{"compound": "ordered Ga0.5Al0.5Sb", "space_group": "#160", "system": "(0001) biaxial strain, ε = -1%", "method": "DFT-LDA", "energy relative to the unstrained cell [meV/atom]": 2.622, "mean in-plane stress, positive in tension [GPa]": -1.335}
{"compound": "ZrSiO4", "space_group": "#216", "method": "AM05", "remark": "without LO-TO splitting", "highest zone-center phonon frequency [cm⁻¹]": 1047, "experiment": "ZrSiO4 (zircon, tetragonal, I41/amd): highest zone-centre phonon 1008 cm⁻¹ (Raman spectroscopy)"}
{"compound": "GaVO4", "space_group": "#65", "method": "SevenNet-l3i5 (machine-learned potential)", "bulk modulus [GPa]": 175}
{"compound": "O1-NiO2", "system": "(0001) biaxial strain, ε = +0.75%", "method": "PBE+D3(BJ)", "lowest optical phonon at the zone centre (negative if imaginary) [cm⁻¹]": 475.9}
{"compound": "VTi3Si2Ge2", "space_group": "#47", "method": "GGA-PBE", "density of states within about 0.2 eV of the Fermi level [states/eV per atom]": 0.682}
{"compound": "InB3N4", "space_group": "Imm2", "system": "at 3 GPa", "method": "rVV10", "lattice constant a [Å]": 2.686, "lattice constant b [Å]": 12.49, "lattice constant c [Å]": 5.168, "density [g/cm³]": 3.893, "mean distance to the nearest neighbour [Å]": 1.524, "mean distance from the In site to its 3 nearest neighbours [Å]": 1.902}
{"compound": "PdNiGeSi", "space_group": "#6", "method": "r²SCAN", "density of states within about 0.2 eV of the Fermi level [states/eV per atom]": 0.266}
{"compound": "MgZn2Se3", "space_group": "Immm", "method": "PET-OMAD-S (machine-learned potential)", "formation energy [eV per atom]": -0.7}